[GGA-PBEsol] Ba4In2AlGaO10 (Imm2): volume = 15 Å³ per atom
[r²SCAN] Sr2OTe (P4/nmm): volume = 27 Å³ per atom
[MS0] K2HfNbO6 (Fm-3m): volume = 13 Å³ per atom
[DFT-LDA] MgRuIrSn (F-43m): volume = 15 Å³ per atom
[GGA-PBEsol] Y2PBi (P4/nmm): volume = 29 Å³ per atom
[SevenNet-l3i5 (machine-learned potential)] Li2SnGeSe2S2 (Cm): volume = 24 Å³ per atom
[optB88-vdW] TiWS2Te2 (P-6m2), -1% uniaxial strain along [11-20]: volume = 23 Å³ per atom
[MACE-MPA-0 (machine-learned potential)] W2V3C5 (P-6m2): volume = 10 Å³ per atom
[DFT-LDA] Sn4S2SeTe (Cm): volume = 26 Å³ per atom
[DFT-LDA] Mn2GeTe4 (I-42m): volume = 29 Å³ per atom
[rVV10] CdSn2I6 (C2/m), +1% uniaxial strain along [100]: volume = 40 Å³ per atom
[OFR2] Pt6SnPb5 (R32), -2.25% biaxial strain in the (0001) plane: volume = 21 Å³ per atom
[DFT-LDA] Sn2SiGe5 (Cm): volume = 24 Å³ per atom
[HSE] BaAsH (P2_1/m): volume = 26 Å³ per atom
[r2SCAN+D3(BJ)-ATM] MgTiF6 (R-3): volume = 13 Å³ per atom
[PET-OMat-S (machine-learned potential)] V3Zn6Al2Ga (C2/m), -0.75% biaxial strain in the (001) plane: volume = 14 Å³ per atom
[HSE] TiNH (F-43m): volume = 8 Å³ per atom
[optB88-vdW] La4O (Pm-3m): volume = 28 Å³ per atom
[r²SCAN] ZrSiC2 (R3m): volume = 13 Å³ per atom
[GGA-PBEsol] TiCuRhGa (F-43m): volume = 14 Å³ per atom
[GGA-PBEsol] InGa3AlN5 (R3m): volume = 12 Å³ per atom
[AM05] CrRu2Ga (Fm-3m): volume = 13 Å³ per atom
[HSE] ZnAl2Se4 (P-42m), +1.5% uniaxial strain along [110]: volume = 24 Å³ per atom [measured: unstrained ZnAl2Se4 (I-4): volume = 23.58 Å³/atom (diffraction)]
[r²SCAN] tetragonal SiS2 (I-42d): volume = 22 Å³ per atom [measured: volume = 21.34 Å³/atom (diffraction)]
[HSE] AgPbF6 (P-1): volume = 19 Å³ per atom
[r2SCAN+rVV10] Ag3TiF7 (Cm): volume = 13 Å³ per atom
[DFT-LDA] Hf2S (P63/mmc), -1.2% uniaxial strain along [11-20]: volume = 18 Å³ per atom
[Stillinger-Weber (force field)] Hg2Zn3S3Te2 (R3m): volume = 25 Å³ per atom
[r²SCAN] SrGaB2O6 (R-3), +0.5% biaxial strain in the (0001) plane: volume = 11 Å³ per atom
[GGA-PBEsol] TiTa2CN2 (P-3m1): volume = 10 Å³ per atom
[GGA-PBEsol] Sc3RhNi2 (P4/mmm): volume = 16 Å³ per atom
[PBEsol+U] Cs3PO2S2 (Imm2): volume = 29 Å³ per atom